monoclinic GaScSi2O7 in C2 was studied in PBE, where its harmonic mean of the directional hole effective masses equals 2.232 m0.

cubic PtZn2 in Fm-3m was studied in PET-MAD-S 1.6 (machine-learned potential), where its volume per atom equals 17.4 Å³ per atom.

Within r²SCAN+D3(BJ), monoclinic AgHgAsO3 in Cc is found to have a formation enthalpy of -0.70 eV per atom.

orthorhombic GaAlN2 in Pmc21 was studied in PBE (remark: without LO-TO splitting), where its highest phonon wavenumber at q = 0 (without LO–TO splitting) equals 698 cm⁻¹.

Within PBE, monoclinic Ti2Nb5 in C2/m (+2% (001) biaxial strain) is found to have a longest Nb–neighbour distance in the first coordination sphere of 3.422 Å and a strain perpendicular to the (001) plane of -2.287 %.

trigonal Ta2GeSn in P3m1 was studied in WC (remark: doubtful: it includes the strain energy of another functional's geometry), where its formation enthalpy equals 0.61 eV per atom.

Within PBEsol, tetragonal Sn2Pd in I4/mmm is found to have a density of electronic states g(E) within roughly 0.2 eV on either side of the Fermi level of 0.500 states/eV per atom and a mean carrier speed at the Fermi energy of 8.400 10⁵ m/s.

orthorhombic Sr3CaSe4 in Cmmm (-0.8% (001) biaxial strain) was studied in PET-OMAD-S+D3(BJ) (machine-learned potential), where its strain energy equals 1.089 meV per atom and its mean biaxial stress (tension positive) equals -0.803 GPa.

In2GaAlAs4 in R3m was studied in GFN1-xTB (tight binding), where its volume per atom equals 24.6 Å³ per atom.

rhombohedral BaAg2Pb in R-3m was studied in PET-OMat-S (machine-learned potential), where its volume per atom equals 30.7 Å³ per atom.

Within PBEsol, Fe3Co3Ga2C in P4mm (-0.5% biaxial strain in the (001) plane) is found to have a density of electronic states g(E) within roughly 0.2 eV on either side of the Fermi level of 0.720 states/eV per atom, a near-EF spin polarization of -62.90 % and a largest local spin magnetic moment μ_spin of 2.447 Bohr magnetons.

Within PBE, trigonal PbSi2Ge3 in P3m1 is found to have a density of electronic states g(E) within roughly 0.2 eV on either side of the Fermi level of 0.140 states/eV per atom.

orthorhombic Ni3Cu3Sn2 in Amm2 (+1.2% (001) biaxial strain) was studied in PBEsol, where its volume per atom equals 13.2 Å³ per atom.

Within PW91, CoCrGe2 in P21 is found to have a density of electronic states g(E) within roughly 0.2 eV on either side of the Fermi level of 0.709 states/eV per atom, a near-EF spin polarization of -17.82 % and a largest local spin magnetic moment μ_spin of 0.817 Bohr magnetons.

orthorhombic MgAg2 in Cmcm was studied in EAM (force field), where its volume per atom equals 18.7 Å³ per atom.

An atomically thin sheet of tin disulfide was studied in rev-vdW-DF2, where its IP equals 7.08 eV.

Within rigid-ion Morse (force field), MgGeO3 in R32 (-1.2% biaxial strain in the (0001) plane) is found to have a strain energy of 3.647 meV per atom and a mean biaxial stress (tension positive) of -5.078 GPa.

hexagonal Mo2Se3Te in P-6m2 (ordered P3m1 structure with 15% unlike-atom pairs) was studied in PBE+D3(BJ) (remark: doubtful: the gap is so narrow that the bands may be inverted), where its harmonic mean of the directional hole effective masses equals 1.103 m0.

L12 TaRh3 in Pm-3m was studied in PBE, where its bulk modulus B0 equals 264 GPa.

Within PBEsol, monoclinic GaY2BAs4 in Pm is found to have a volume per atom of 21.8 Å³ per atom.

Pt3Hg in Pm-3m (+0.8% biaxial strain in the (111) plane) was studied in r²SCAN, where its density of electronic states g(E) within roughly 0.2 eV on either side of the Fermi level equals 0.946 states/eV per atom, its mean carrier speed at the Fermi energy equals 4.023 10⁵ m/s, its strain energy equals 1.021 meV per atom and its mean biaxial stress (tension positive) equals 1.240 GPa.

trigonal zirconium ditelluride in P-3m1 (at 4 GPa) was studied in PBE+D3(BJ), where its volume per atom equals 26.0 Å³ per atom.

Within PET-OMat-S (machine-learned potential), hexagonal AuAgPd2In2 in P-6m2 is found to have a lowest Γ-point phonon frequency excluding acoustic modes (imaginary reported as negative) of -45.27 cm⁻¹.

Within PBE, wurtzite zinc sulfide is found to have a volume per atom of 20.1 Å³ per atom. In the lab, it shows a volume of 19.81 Å³/atom (diffraction).

NbWMo2S8 in P-6m2 was studied in GFN1-xTB (tight binding) (remark: doubtful: it relaxed to a cell whose proportions differ from the given one's by over 8%), where its density of electronic states g(E) within roughly 0.4 eV on either side of the Fermi level equals 0.245 states/eV per atom, its polycrystalline shear modulus in the Voigt-Reuss-Hill approximation equals 21.81 GPa, its E_VRH equals 57.94 GPa, its single-crystal elastic constant C11 equals 154.1 GPa, its single-crystal elastic constant C12 equals 40.38 GPa and its single-crystal elastic constant C13 equals 13.14 GPa.

Within PBEsol, cubic Ca3PH3 in Pm-3m is found to have a formation enthalpy of -0.58 eV per atom.

Within PBE+U, Ba3ZnCrO6 in R-3c is found to have a largest local spin magnetic moment μ_spin of 2.040 Bohr magnetons.

Ta3WC4 in C2/m (-1.5% biaxial strain in the (001) plane) was studied in PET-OMAD-S (machine-learned potential), where its strain energy equals 8.989 meV per atom and its mean biaxial stress (tension positive) equals -9.049 GPa.

hexagonal barium titanium sulfide in P63/mmc (at 1.5 GPa) was studied in PBE, where its volumetric strain equals -3.182 %.

An atomically thin sheet of PtPdSe2S2 (uniaxial strain of +1% parallel to the shortest primitive vector) was studied in HSE06@PBE (remark: doubtful), where its electron affinity χ equals 4.30 eV.

Within PBE+U, Na2BaMn6O14 in C2 is found to have a net magnetization of 0.78 μB per atom.

Within LDA, cubic CuWMoAl in F-43m is found to have a formation enthalpy of 0.17 eV per atom.